DFT results

Calculations on Zr3NbN4 (space group Pm-3m) (on the lattice of Ti3NbN4) with PBEsol yield an average DOS within approximately ±0.2 eV of the Fermi level of 0.319 states/eV per atom. Calculations on cubic ordered Cs₀.₂₅Rb₀.₇₅H (space group Pm3̄m) with r2SCAN yield a ΔE_f of -0.25 eV/atom. Experiment gives LiCoO2 (R-3m) at ambient pressure a density of 5.03 g/cm³. Experiment gives LiCoO2 (layered α-NaFeO2 type (HT), R-3m) at ambient pressure a = 2.816, c = 14.05 Å (powder, hydrothermally synthesised, XRD). With PBEsol, we obtain for layered LiCoO₂ (space group R3̄m) (at a pressure of 5 GPa) an a of 2.795 Å, a lattice parameter c of 13.58 Å, a mass density of 5.306 g/cm^3, a mean nearest-neighbour (NN) spacing of 1.936 Å, a min. Co–1NN distance of 1.898 Å and a maximum distance from Co to its first-shell neighbors of 1.898 Å. Experiment gives unstrained KTaO3 (Pm-3m) a smallest direct gap of 4.15 eV (295 K, spectroscopic ellipsometry). Calculations on cubic KTaO₃ (space group Pm3̄m) (-1.2% biaxial strain parallel to (001)) with PBEsol yield a theoretical lowest direct band-gap energy E_dir of 2.715 eV. As measured, ZrSiTe (P4/nmm) has a density of 6.309 g/cm³ (tetragonal, X-ray density from lattice parameters) and a = 3.7, c = 9.51 Å. With PBEsol, we obtain for tetragonal ZrSiTe (space group P4/nmm) a mass density of 6.557 g/cm^3, a mean nearest-neighbour (NN) spacing of 2.770 Å, an a of 3.694 Å, a lattice parameter c of 9.164 Å and a mean distance between the tellurium site and the 5 closest atoms of 3.032 Å. As measured, ZnSe (F-43m) has a bulk modulus of 62.4 GPa. With PBEsol, we obtain for zinc-blende ZnSe (space group F-43m) a bulk modulus B_0 of 66 GPa. With PBEsol, we obtain for half-Heusler HfNiSi (at a pressure of 8 GPa) an a of 5.638 Å, a mass density of 9.831 g/cm^3, a mean nearest-neighbour (NN) spacing of 2.441 Å, a min. Hf–1NN distance of 2.441 Å, a maximum distance from Hf to its first-shell neighbors of 2.441 Å and a volume strain ε_V of -4.250 %. Calculations on TaTiW2 (space group P4/mmm) with PBE yield a theoretical bandgap of 0.00 eV. Calculations on tetragonal TiAgAl₂ (space group P4/mmm) with r2SCAN yield an atomic volume of 16.1 Å^3/atom. With PBEsol, we obtain for rhombohedral Cu₂InScO₄ (space group R3̄m) a ΔE_f of -1.81 eV/atom. With PBEsol, we obtain for Ga2AlPAs2 (space group I-4m2) an elastic modulus C13 of 54.27 GPa, an elastic modulus C33 of 117.1 GPa, an elastic modulus C44 of 56.42 GPa, a ν (Hill average) of 0.252, an empirical-model Hv of 6.739 GPa and a longitudinal sound velocity v_l (polycrystalline) of 5.534 km/s. With PET-OMAD-S (machine-learned potential), we obtain for PtAu (space group P4/mmm) a transverse elastic wave velocity in the polycrystal of 1.281 km/s and a Debye temperature from elastic constants of 172.4 K. In experiments on NaF (Fm-3m), the bulk modulus is 46.5 GPa (rocksalt, 293 K). With PBEsol, we obtain for B1 NaF a bulk modulus B_0 of 49 GPa. As measured, Pt (Fm-3m) has a resistivity of 9.81 μΩ cm (fcc, 273 K). Calculations on Pt with PBEsol yield an intrinsic resistivity at 300 K of 8.3 micro-ohm cm. Calculations on TiSiC2 (space group P-4m2) with PBEsol (remark: doubtful: the gap is so narrow that the bands may be inverted) yield a directionally averaged hole effective mass (harmonic mean) of 0.740 mₑ. With PET-OMat-S (machine-learned potential), we obtain for tetragonal Ti₂TaRu₃ (space group P4/mmm) (remark: without LO-TO splitting) an ω_max(Γ) of 309 cm⁻¹. With PBEsol, we obtain for trigonal IrNi (space group P3̄m1) an atomic volume of 12.5 Å^3/atom. In the lab, PtS (tetragonal, B17, P42/mmc) at ambient pressure shows an optical gap of 0.8 eV (polycrystal). Calculations on cooperite (PtS) (at a pressure of 7.5 GPa) with HSE06@PBE yield a theoretical lowest direct band-gap energy E_dir of 1.767 eV. With WC, we obtain for trigonal ScAlAs₂ (space group P3m1) (remark: doubtful) a directionally averaged hole effective mass (harmonic mean) of 2.015 mₑ. Calculations on cubic BaCl2 (space group Fm-3m) (at 6 GPa) with PET-MAD-S 1.6 (machine-learned potential) yield a directionally averaged lattice thermal conductivity κ_L at 300 K of 8.419 W/mK and a direction-averaged lattice contribution to the thermal conductivity at 300 K with every element isotopically pure of 8.595 W/mK. As measured, TaAl3 (I4/mmm) has a density of 7.02 g/cm³ (298 K). With PBEsol, we obtain for tetragonal TaAl₃ (space group P4/mmm) a mass density of 6.630 g/cm^3, a mean nearest-neighbour (NN) spacing of 2.781 Å, an a of 2.781 Å, a lattice parameter c of 8.480 Å and a mean distance between the aluminum site and the 8 closest atoms of 2.832 Å. With optB88-vdW, we obtain for tetragonal TiWN (space group I4₁md) (remark: doubtful: it includes the strain energy of another functional's geometry) a ΔE_f of -1.00 eV/atom. Calculations on trigonal Hf₂ZrCN₂ (space group P3m1) with r2SCAN yield a ΔE_f of -1.69 eV/atom. Calculations on cubic TiCl₂ (space group Fm3̄m) with PBEsol yield a lowest optical-branch frequency at the BZ center (negative for an imaginary mode) of 193.1 cm⁻¹.